Crystal & Space group & System & Theory & Remark & Result & measured \\
\hline
PdAu2Sn4 & C2/m & (010) surface, 10.4 Å film & r2SCAN & - & mean distance to the closest neighbouring atom 2.698 Å; film thickness (nucleus to nucleus) 8.481 Å; shortest interatomic distance 2.657 Å & - \\
HfZrIr6Ge8 & Cm & - & PBEsol & - & electronic density of states near the Fermi level (within about 0.4 eV) 0.466 states/eV per atom; mixing energy relative to ZrIr$_{3}$Ge$_{4}$ and HfIr$_{3}$Ge$_{4}$ in the Pm structure 0.028 meV atom⁻¹ & - \\
LaY$_{2}$B$_{6}$ & R$\bar{3}$m & - & LDA (VWN) & - & electronic density of states near the Fermi level (within about 0.4 eV) 0.417 states/eV per atom & - \\
FePt3Ga & C2/c & (100) surface, 6.5 Å film & r2SCAN & - & surface formation energy 1.53 J m-2 & - \\
Mg$_{2}$YAg & Cmcm & neutral Ag on the Mg site (AgMg), 32-atom cell & PBEsol & - & electronic density of states near the Fermi level (within about 0.4 eV) 0.633 states/eV per atom & - \\
MgCd$_{2}$Ga & Cmcm & - & PBEsol & - & E$_{f}$ -0.04 eV atom⁻¹ & - \\
Zn$_{6}$S$_{2}$Se$_{3}$Te & P$\bar{4}$m2 & neutral vacant Zn site (VZn) (site 3 of 3), 24-atom cell, from the pure elements & HSE06 & doubtful: it includes the strain energy of another functional's geometry & formation enthalpy 4.58 eV & - \\
Hf$_{3}$Zr$_{2}$Ti$_{2}$N$_{7}$ & C2/m & (001) face, 13.9 Å film & rev-vdW-DF2 & - & work function 2.82 eV & - \\
Sc$_{3}$In$_{2}$Se$_{6}$ & C2/m & (010) face, 11.5 Å film & r2SCAN+SOC & - & electronic density of states near the Fermi level (within about 0.2 eV) 0.244 states/eV per atom & - \\
Pt$_{2}$Ni & I4$_{1}$/amd & (001) face, 22.8 Å film & PBEsol & - & electronic density of states near the Fermi level (within about 0.2 eV) 1.557 states/eV per atom; spin polarization ratio near the Fermi energy -43.41 %; largest atomic spin magnetic moment 0.805 μ_B & - \\
ZrCuSiAs-type LaZnAsO & - & Sb at the As position (SbAs), 12.5% Sb & HSE06 & - & computed maximum gap around the Fermi energy 1.223 eV; computed gap between the highest occupied and lowest unoccupied levels 1.223 eV & undoped LaZnAsO (tetragonal ZrCuSiAs-type, P4/nmm): band gap = 1.5 eV (quoted from earlier work) \\
Ga$_{5}$N$_{2}$As$_{2}$Sb & R3m & (11$\bar{2}$0) face, 7.4 Å film & r2SCAN+D3(BJ) & - & surface formation energy 0.12 J m-2 & - \\
LaGa$_{3}$Al & I4mm & (100) face, 11.2 Å film & HSEsol & - & electronic density of states near the Fermi level (within about 0.2 eV) 0.266 states/eV per atom & - \\
In$_{6}$Al$_{2}$N$_{5}$P$_{3}$ & Cm & neutral vacant P site (VP) (site 2 of 3), 32-atom cell & r2SCAN+SOC & - & electronic density of states near the Fermi level (within about 0.4 eV) 0.109 states/eV per atom & - \\
TiCo$_{7}$Al$_{8}$ & Cmmm & middle pair & r2SCAN & doubtful & electronic density of states near the Fermi level (within about 0.4 eV) 0.374 states/eV per atom; spin polarization ratio near the Fermi energy 32.80 %; M$_{tot}$ per cell 5.678 μ_B; largest atomic spin magnetic moment 0.979 μ_B & - \\
Sc2CuSi3 & Fmmm & - & r2SCAN & - & electronic density of states near the Fermi level (within about 0.4 eV) 0.328 states/eV per atom & - \\
Ir2Co & C2/m & - & r2SCAN & - & average volume per atom 13.3 Å³/atom & - \\
CsBr$_{3}$ (cesium tribromide) & Pnma & (010) face, 16.4 Å film & r2SCAN+rVV10 & - & surface formation energy 0.15 J m-2 & - \\
V$_{5}$S$_{8}$ (pentavanadium octasulfide) & C2/m & La at the vanadium position (La$_{V}$) (site 3 of 3), 1 in 10 & r2SCAN & - & electronic density of states near the Fermi level (within about 0.4 eV) 0.373 states/eV per atom; spin polarization ratio near the Fermi energy 98.09 %; M$_{tot}$ per cell 16 μ_B; largest atomic spin magnetic moment 1.955 μ_B & - \\
Ni$_{2}$GaSi & P4/mmm & Zn at the Ni position (ZnNi), 1 in 16 & PBEsol+DMFT & - & maximum PM-phase persistent d-shell moment 0.031 μ_B; largest unscreened (instantaneous) d-shell local moment 0.952 μ_B & - \\
Ca$_{2}$SnBiO$_{6}$ & R3 & neutral Bi on the Ca site (BiCa) (site 1 of 2), 30-atom cell & r2SCAN & - & electronic density of states near the Fermi level (within about 0.4 eV) 0.089 states/eV per atom & - \\
TiAgIn & P6$_{3}$/mmc & - & PBEsol & - & C33 185.1 GPa; C44 41.37 GPa; Voigt-Reuss-Hill Poisson ratio ν$_{VRH}$ 0.307; polycrystalline longitudinal elastic wave velocity v$_{l}$ 4.645 km/s; transverse wave speed c$_{T}$ in a polycrystalline solid 2.449 km/s; Θ$_{D}$ (elastic) 310.4 K & - \\
BaH2Cu3V2O10 & C2/m & - & r2SCAN0 & not the ground state & computed gap between the highest occupied and lowest unoccupied levels 4.478 eV; largest atomic spin magnetic moment 0.818 μ_B & - \\
CrOCl (chromium(III) oxychloride) & - & sheet & r2SCAN & - & IP 6.50 eV & - \\